Compound & Symmetry & Case & Method & Remark & Result & experiment \\
\hline
Nb$_{2}$CP MAX phase & - & (11$\bar{2}$0) slab, d$_{slab}$ = 4.9 Å & r2SCAN & - & mean distance to the closest neighbouring atom 2.238 angstrom; film thickness (nucleus to nucleus) 3.833 angstrom; closest atom–atom distance 2.134 angstrom & - \\
Sn2SeTe & R-3m & (11-20) surface, 6.5 Å film & revPBE & - & work function φ 4.2 eV & - \\
VMgAsO$_{6}$ & Cm, monoclinic & - & PBEsol & - & density ρ 3.651 g/cc; mean distance to the closest neighbouring atom 1.740 angstrom; lattice constant a 9.637 angstrom; unit-cell edge length b 3.605 angstrom; lattice parameter c 6.608 angstrom; lattice angle β of the conventional cell 102.7 deg & - \\
ordered Ge$_{0.75}$Si$_{0.25}$O$_{2}$ & Immm, orthorhombic & neutral vacancy on the Ge sublattice (site 2 of 2), periodic cell with 36 atoms & PBE & doubtful: the moment doesn't fit the electron count, so bands are partly filled on this k-mesh & total spin moment per cell 3.777 μB; max. atomic spin moment m$_{s}$ 0.470 μB & - \\
CrSr$_{3}$N$_{3}$ & P6$_{3}$/m, hexagonal & - & PBE & - & DOS near E$_{F}$ (about ±0.4 eV) 0.267 states/eV per atom & - \\
SnBa$_{2}$O$_{4}$ & - & (001) surface slab, roughly 13 Å in thickness, outermost Ba sites occupied by Pb & PBEsol & - & CBM depth below vacuum 2.5 eV & - \\
CuO & P42/mmc & (101) surface, 12.6 Å film & PBE & - & calculated bandgap 0.0 eV & - \\
Ge3C & P3m1 & Bi substituting for Ge (site 6 of 6), 1 in 24 & PBE+D3(BJ) & - & substitution energy 1.8 eV & - \\
Re$_{2}$Nb$_{3}$Sc & Imm2, orthorhombic & - & r2SCAN & - & DOS near E$_{F}$ (about ±0.4 eV) 0.504 states/eV per atom & - \\
beta-PtI2 & P21/c & (010) surface, 17.0 Å film & PBEsol & - & mean distance to the closest neighbouring atom 2.582 angstrom; film thickness (nucleus to nucleus) 15.01 angstrom; closest atom–atom distance 2.526 angstrom & - \\
MgSr & Pm$\bar{3}$m, cubic & - & PBE & - & formation energy from the elements -0.1 eV per atom & - \\
B4 MgO & - & (11$\bar{2}$0) slab, d$_{slab}$ = 5.0 Å & PBEsol & - & mean distance to the closest neighbouring atom 1.923 angstrom; film thickness (nucleus to nucleus) 3.260 angstrom; closest atom–atom distance 1.906 angstrom & - \\
GeSi$_{2}$C$_{2}$Sn & I$\bar{4}$m2, tetragonal & As substitutional on Sn, 1 out of 5 & PBE & - & substitution energy 0.8 eV & - \\
ordered Mg$_{0.5}$Zn$_{0.5}$O & R$\bar{3}$m, rhombohedral & (11$\bar{2}$0) slab, d$_{slab}$ = 7.6 Å & PBE & - & ionization potential (IP) 4.7 eV & - \\
AlGaAu & R$\bar{3}$m, rhombohedral & - & PET-MAD-S 1.6 (machine-learned potential) & without LO-TO splitting & highest Γ-point phonon frequency 261 cm-1 & - \\
AgW$_{2}$ & Fmmm, orthorhombic & - & r²SCAN+rVV10 & - & DOS near E$_{F}$ (about ±0.2 eV) 0.648 states/eV per atom; average Fermi velocity 5.445 10⁵ m/s & - \\
BiSbTe$_{3}$ & R3m, rhombohedral & atomically thin sheet, thickness of 2 layers & PBE+D3(BJ) & doubtful & CBM depth below vacuum 4.4 eV & - \\
Mg$_{2}$CdO$_{3}$ & I$\bar{4}$m2, tetragonal & Cu substitutional on Mg, dopant: Cu, 25% & r²SCAN+D3(BJ) & - & total spin moment per cell 1 μB; max. atomic spin moment m$_{s}$ 0.659 μB & - \\
cubic CdTe & - & (110) slab, d$_{slab}$ = 11.7 Å & PBE0@PBE & - & ionization potential (IP) 6.1 eV & ionisation energy 5.78 eV ((110) face, photothreshold) \\
ThGe2 & Cmcm & (001) surface, 9.9 Å film & PBEsol & - & work function φ 3.6 eV & - \\
GaInBAs$_{3}$ & P3m1, trigonal & Sn substitutional on As (next to 3 B and 1 Ga), 1 out of 12 & r2SCAN & - & DOS near E$_{F}$ (about ±0.4 eV) 0.108 states/eV per atom & - \\
TaTiSi$_{4}$ & F222, orthorhombic & neutral vacancy on the Ti sublattice, periodic cell with 48 atoms & r2SCAN & doubtful: the result may have an error that comes from the set-up or the analysis & mean outward relaxation of the nearest neighbours around the defect -0.038 angstrom & - \\
alpha2-GaTi$_{3}$ & - & Mn substitutional on Ti, 1 out of 18 & r2SCAN & doubtful: the moment doesn't fit the electron count, so bands are partly filled on this k-mesh & total spin moment per cell 1.79 μB; max. atomic spin moment m$_{s}$ 3.513 μB & - \\
Si2GeSn & Pmm2 & neutral Ge interstitial, 32-atom cell & PBEsol & - & max. displacement of host atoms 0.175 angstrom & - \\
delafossite AlAgO$_{2}$ & R$\bar{3}$m, rhombohedral & - & HSEsol & - & calculated bandgap 2.9 eV & optical gap 3.6 eV (powder, diffuse reflectance) \\
W$_{3}$Nb$_{3}$C$_{5}$ & Cm, monoclinic & - & PBE & - & lattice constant a 5.411 angstrom; unit-cell edge length b 9.429 angstrom; lattice parameter c 5.388 angstrom; lattice angle β of the conventional cell 110.0 deg & - \\
Sr2SeS & P4/mmm & - & LDA & doubtful: it includes the strain energy of another functional's geometry & alloy formation enthalpy from the Fm$\bar{3}$m parent compounds SrSe and SrS 14.19 meV per atom & - \\
TiNbB2 & Amm2 & - & MACE-MPA-0 (machine-learned potential) & - & volume 11 Å3/atom & - \\
ordered Sn$_{0.5}$Si$_{0.5}$O$_{2}$ & Cmmm, orthorhombic & - & PBE & - & volume 10 Å3/atom & - \\
BaSn & Cmcm & (001) surface, 14.2 Å film & PBE & - & mean distance to the closest neighbouring atom 3.302 angstrom; film thickness (nucleus to nucleus) 12.25 angstrom; closest atom–atom distance 2.911 angstrom & - \\
Al$_{2}$RhCo & P4/mmm, tetragonal & (110) slab, d$_{slab}$ = 8.3 Å & PBE & - & DOS near E$_{F}$ (about ±0.2 eV) 0.498 states/eV per atom; degree of spin polarisation around E$_{F}$ -20.11 %; max. atomic spin moment m$_{s}$ 0.486 μB & - \\
Sn$_{2}$AsPCl$_{2}$ & Pm, monoclinic & atomically thin sheet, thickness of 3 layers & LDA & doubtful & work function φ 4.5 eV & - \\